At the r²SCAN level, cubic NaSbF6 in Fm-3m (pressure: 10 GPa) shows an average volume per atom of 14.8 Å³ per atom. When NaSbF6 (Fm-3m) at ambient pressure is measured, the volume is 17.13 Å³/atom (diffraction).

According to GGA-PBE, hexagonal LaCl3 in P63/m has an average volume per atom of 27.4 Å³ per atom.

At the r²SCAN level, cuprite-type Ag2O (pressure: 6 GPa) shows an average volume per atom of 16.8 Å³ per atom. In experiments on Ag2O (Pn-3m) at ambient pressure, the volume is 17.50 Å³/atom (diffraction).

At the r²SCAN level, hexagonal close-packed Zr (uniaxially strained by +2.4% along [11-20]) shows an average volume per atom of 23.7 Å³ per atom. When unstrained Zr (P63/mmc) is measured, the volume is 23.28 Å³/atom (diffraction).

According to LAK, InBSb2 in P-4m2 has an average volume per atom of 27.4 Å³ per atom.

At the GGA-PBEsol level, delta-TiCu in P4/mmm shows an average volume per atom of 13.7 Å³ per atom. Measurements on it find a volume of 14.08 Å³/atom (diffraction).

At the PBE+D3(BJ) level, trigonal CaSi2Ge2 in P-3m1 shows an average volume per atom of 20.6 Å³ per atom.

According to GGA-PBEsol, trigonal YAlN2 in P3m1 has an average volume per atom of 14.1 Å³ per atom.

According to Vashishta (force field), zinc-blende InP in F-43m (+1.5% biaxial strain in the (111) plane) has an average volume per atom of 25.7 Å³ per atom. As measured, unstrained InP (F-43m) has a volume of 25.03 Å³/atom (diffraction).

At the r²SCAN level, tetragonal MoSiAs in P4/nmm shows an average volume per atom of 15.4 Å³ per atom.

According to PET-OMat-S (machine-learned potential), cubic InAlSi in F-43m has an average volume per atom of 22.8 Å³ per atom.

According to SevenNet-l3i5 (machine-learned potential), AuCd in P63/mmc has an average volume per atom of 23.2 Å³ per atom. In experiments on AuCd (Pm-3m), the volume is 18.30 Å³/atom (diffraction).

According to GGA-PBEsol, cubic Ti3Sb has an average volume per atom of 17.1 Å³ per atom. In experiments on it, the volume is 17.76 Å³/atom (diffraction).

At the PBEsol+D3 level, berndtite (SnS2) in P-3m1 (uniaxially strained by -0.75% along [1-100]) shows an average volume per atom of 21.7 Å³ per atom.

According to rSCAN, ZnSe in P63/mmc has an average volume per atom of 18.9 Å³ per atom. In the lab, ZnSe (F-43m) shows a volume of 22.76 Å³/atom (diffraction).

According to LDA, MoSi2-type OsAl2 has an average volume per atom of 13.5 Å³ per atom.

According to r²SCAN, Mg4TlAg3 in Im-3m has an average volume per atom of 19.1 Å³ per atom.

At the GGA-PBEsol level, beta-cristobalite SiO2 in I-42d shows an average volume per atom of 15.2 Å³ per atom. Experiment gives SiO2 (P3221) a volume of 12.58 Å³/atom (298 K, diffraction).

At the r²SCAN level, MoAl3 in Pm-3m shows an average volume per atom of 15.1 Å³ per atom. Experiment gives MoAl3 (Cm) a volume of 15.11 Å³/atom (diffraction).

According to MACE-MPA-0 (machine-learned potential), trigonal AlRh in P3m1 has an average volume per atom of 14.6 Å³ per atom.

According to GFN1-xTB (tight binding), tetragonal ordered In0.25Ga0.75P in P-4m2 has an average volume per atom of 23.1 Å³ per atom.

At the GGA-PBEsol level, Sr2PI in R-3m shows an average volume per atom of 33.4 Å³ per atom.

According to GFN1-xTB (tight binding), In4As3Sb in P3m1 has an average volume per atom of 29.7 Å³ per atom.

According to LDA, trigonal CaCd2P2 in P-3m1 has an average volume per atom of 20.9 Å³ per atom. Experimentally, it has a volume of 22.28 Å³/atom (diffraction).

According to PBEsol+D3(BJ), hcp Zn in P63/mmc (+1.2% biaxial strain in the (0001) plane) has an average volume per atom of 13.5 Å³ per atom. When unstrained Zn (P63/mmc) is measured, the volume is 15.21 Å³/atom (diffraction).

According to AM05, Si2N2O in Cmc21 (at 3 GPa) has an average volume per atom of 11.5 Å³ per atom. As measured, Si2N2O (Cmc21) at ambient pressure has a volume of 11.82 Å³/atom (diffraction).

According to WC, tetragonal ordered Ti0.25Zr0.75N in P4/mmm has an average volume per atom of 11.4 Å³ per atom.

According to GGA-PBEsol, vacancy-ordered double perovskite Rb2SnCl6 has an average volume per atom of 28.5 Å³ per atom. When it is measured, the volume is 28.94 Å³/atom (diffraction).

At the PET-OMAD-S (machine-learned potential) level, rock-salt RbCl in Fm-3m shows an average volume per atom of 35.0 Å³ per atom. Experimentally, it has a volume of 35.60 Å³/atom (diffraction).

According to GGA-PBEsol, cubic ordered RbI0.25Br0.75 in Pm-3m has an average volume per atom of 42.4 Å³ per atom.

At the MACE-MPA-0 (machine-learned potential) level, half-Heusler TiNiSn (pressure: 5 GPa) shows an average volume per atom of 16.9 Å³ per atom. When TiNiSn (F-43m) at ambient pressure is measured, the volume is 17.44 Å³/atom (diffraction).

At the PET-MAD-S 1.6+D3(BJ) (machine-learned potential) level, tetragonal ordered Mg0.5Hg0.5S in P-4m2 (uniaxially strained by -2% along [001]) shows an average volume per atom of 23.9 Å³ per atom.